Computed values

Within r²SCAN, Na2ZnBr4 (Pnma) (-0.75% biaxial strain in the (001) plane) is found to have a strain energy of 0.412 meV/atom and an average in-plane stress (tensile positive) of -0.205 GPa.
Within PBE, Hf3GeO8 (P-4m2) (remark: doubtful: it includes the strain energy of another functional's geometry) is found to have a formation energy of -2.81 eV/atom.
Within PBEsol, ZrV2IrSi4 (Pm) is found to have an atomic volume of 14.3 A^3/atom.
hexagonal WO3 (P6/mmm) (at 20 GPa) was studied in PBE0@PBE, where its theoretical band-gap energy equals 2.95 eV. Measurements on WO3 (hexagonal, P6/mmm) find an optical gap of 3.17 eV (nanostructure, hydrothermal nanosheet film grown with 20% ethanol, UV-Vis Tauc plot).
Within r2SCAN+D3(BJ), Janus SnSSe (P3m1) is found to have a formation energy of -0.51 eV/atom.
Within HSE06, AlSi2TaO8 (I-4m2) (on the lattice of ScSi2TaO8) is found to have a theoretical smallest valence-to-conduction band gap at the same k-point of 5.534 eV.
SrLuGaO4 (I4mm) was studied in r²SCAN, where its theoretical smallest valence-to-conduction band gap at the same k-point equals 4.451 eV.
Within PBE, WZrS3Se (P3m1) is found to have a near-Fermi-level density of states (DOS, window half-width ≈ 0.2 eV) of 0.283 states/eV per atom.
Within SevenNet-l3i5+D3(BJ) (machine-learned potential), Mo2Se3Te (P3m1) (+2.4% uniaxial strain along [11-20]) is found to have a strain energy of 3.333 meV/atom and a σ_uniaxial (tensile > 0) of 2.088 GPa.
HfSn3O8 (P2/m) (-1.2% biaxial strain in the (001) plane) was studied in PBE0@PBE, where its theoretical band-gap energy equals 4.23 eV.
Within PBE, HfPdSi (Pnma) (at 5 GPa) is found to have an a of 6.534 Å, a b-axis lattice constant of 3.857 Å, a lattice parameter c of 7.547 Å, a density of 10.93 g/cc, an average nearest-neighbor distance ⟨d_NN⟩ of 2.554 Å and a shortest Pd–neighbor distance in the first coordination shell of 2.472 Å. Experimentally, HfPdSi (Pnma) has a = 6.57, b = 3.874, c = 7.565 Å (diffraction, on the paper's own axes).
Within PBE, TiMoC (P3m1) (+1.2% biaxial strain in the (10-10) plane) is found to have a lattice parameter c of 4.882 Å.